Simulation summary

According to DFT (r2SCAN), Ga3AlP2As2 (No. 38) (+2.4% [010] uniaxial strain) has a calculated band-gap energy of 1.34 eV.
At the DFT (PBE) level, Pd (No. 225) shows a DOS near EF (about ±0.2 eV) of 2.237 states/eV per atom, an average Fermi velocity of 2.745 10⁵ m/s, a Voigt–Reuss–Hill shear modulus of 44.23 GPa, an isotropic Young's modulus in the Voigt–Reuss–Hill (VRH) scheme of 122.2 GPa, a c11 of 204.2 GPa and a c12 of 154.6 GPa. In the lab, it shows a shear modulus of 43 GPa (polycrystal), a Young's modulus of 112 GPa (in tension), a C11 of 227.1 GPa (fcc, 298 K) and a C12 of 176.04 GPa (fcc, single crystal, 300 K, adiabatic).
At the MACE-MPA-0 (machine-learned potential) level, beta-WB (No. 63) (-0.75% [001] uniaxial strain) shows a total energy per atom referenced to zero strain of 0.863 meV per atom and a σ_uniaxial (tensile > 0) of -3.549 GPa.
At the DFT (r2SCAN) level, ScTiN2 (No. 123) (under 15 GPa) shows a lowest optical phonon frequency at Γ (imaginary shown as negative) of 298.5 cm^-1.
At the PBE0 level, wurtzite AlAs (biaxially strained by -3% in the (10-10) plane) shows a calculated band-gap energy of 2.65 eV. In experiments on unstrained AlAs (zinc blende, F-43m), the band gap is 2.2 eV (300 K).
At the DFT-LDA level, PtIr2NiSi4 (No. 6) shows a calculated band-gap energy of 0.00 eV.
At the MACE-MPA-0 (machine-learned potential) level, WNb5 (No. 10) shows a Voigt–Reuss–Hill shear modulus of 26.48 GPa, an isotropic Young's modulus in the Voigt–Reuss–Hill (VRH) scheme of 76.08 GPa, a Voigt-Reuss-Hill Poisson ratio ν_VRH of 0.437, a longitudinal wave speed cL in a polycrystal of 4.838 km s⁻¹, a polycrystalline transverse sound velocity of 1.623 km s⁻¹ and a θD^el of 210.3 K.
At the PBE+U level, Ba3AgVO6 (No. 167) shows a maximum local spin moment of 0.000 μB.
According to MACE-MPA-0 (machine-learned potential), Zn2Ga3AlO8 (No. 166) (biaxially strained by -1.5% in the (0001) plane) has a total energy per atom referenced to zero strain of 5.335 meV per atom and a ⟨σ∥⟩ (tension positive) of -5.523 GPa.
At the DFT (PBE) level, CdPbSeTe (No. 156) (remark: doubtful: the cell is unstable against strain in DFT) shows a c11 of 42.04 GPa, a c12 of 20.43 GPa, a c13 of 18.02 GPa, a c33 of 40.29 GPa and a c44 of -7.09 GPa.
According to DFT (PBEsol), PbGeSSe (No. 26) has a hole conductivity effective mass (directional harmonic mean) of 0.826 m₀.
According to PET-OMAD-S (machine-learned potential), half-Heusler MgCuBi (biaxially strained by +0.75% in the (110) plane) has a total energy per atom referenced to zero strain of 0.771 meV per atom and a ⟨σ∥⟩ (tension positive) of 0.782 GPa.
According to PW91, AlInN2 (P-4m2) has a me* of 0.15 m₀.
At the DFT-LDA level, MoSeTe (No. 187) shows an incompressibility of 51 GPa.
According to DFT (PBEsol), nitratine (NaNO3) (R-3c) (at 2 GPa) has a relative change in volume ΔV/V0 of -6.030 %.
According to PBE+U, GdGa2Al (No. 166) has a maximum local spin moment of 6.920 μB.
According to PBE+D3(BJ), Hf3ZrSe8 (No. 12) (biaxially strained by -1.6% in the (100) plane) has a total energy per atom referenced to zero strain of 5.712 meV per atom and a ⟨σ∥⟩ (tension positive) of -2.311 GPa.
According to DFT (PBEsol), LiAlPtSn (No. 216) has an incompressibility of 109 GPa.
According to DFT-LDA, A-site-ordered perovskite CaCu3Mn4O12 has a DOS near EF (about ±0.4 eV) of 0.305 states/eV per atom, a spin polarization near the Fermi level of 14.63 % and a maximum local spin moment of 2.179 μB.
At the DFT (PBEsol) level, Pb3Sn2TiO9 (No. 6) (biaxially strained by +1.6% in the (001) plane) shows a hole conductivity effective mass (directional harmonic mean) of 0.759 m₀, a total energy per atom referenced to zero strain of 3.878 meV per atom and a ⟨σ∥⟩ (tension positive) of 3.107 GPa.
According to MACE-MPA-0 (machine-learned potential), MgHgS2 (No. 115) has a volume per atom of 25.1 Å3/atom.
According to vdW-DF-cx, MoSn4S10 (No. 164) (under 6 GPa) has a volume per atom of 19.3 Å3/atom.
At the DFT (r2SCAN) level, Mg3FeAlO6 (R3m) shows a net magnetization of 0.00 μ_B/atom.
According to DFT (PBEsol), Sr2VMnO6 (No. 123) has a volume per atom of 11.0 Å3/atom.
According to DFT (PBEsol), GeScInSe4 (No. 119) (biaxially strained by +3% in the (001) plane) has a volume per atom of 24.5 Å3/atom.
According to DFT (PBEsol), ZrSiO4 (No. 65) has a mass per unit volume of 4.927 g/cc, a mean nearest-neighbor separation of 1.853 Å, a lattice parameter a of 6.372 Å, a b lattice parameter of 6.552 Å, a lattice parameter c of 2.959 Å and a ⟨d⟩ from the Zr site to its 6 NNs of 2.071 Å. As measured, ZrSiO4 (α, I41/amd) has a density of 4.7 g/cm³.
According to WC, MnP-type FeP (No. 62) (+3% biaxial strain in (010), no Poisson relaxation) has a maximum local spin moment of 0.653 μB. Measurements on unstrained FeP (Pnma) find an ordered moment of 0.4 μB (for Fe, roughly, by neutron diffraction).
At the DFT (r2SCAN) level, Na2Cr2MnO7 (No. 113) shows a calculated band gap on the k-point mesh, which may exceed the true gap (0 if below 0.1 eV) of 0.00 eV.
According to DFT (PBE), SnGe6Pb (P3m1) has a DOS near EF (about ±0.2 eV) of 0.140 states/eV per atom.
According to DFT (PBEsol), Mg4AsBr5 (No. 189) has a hole conductivity effective mass (directional harmonic mean) of 1.545 m₀.
According to HSE06@PBE, Mg4HfSiO8 (No. 12) has a calculated min. direct gap of 5.256 eV.
According to SevenNet-0 (machine-learned potential), Ta2AgCu3 (No. 156) has a c44 of 38.06 GPa and a Voigt-Reuss-Hill Poisson ratio ν_VRH of 0.416.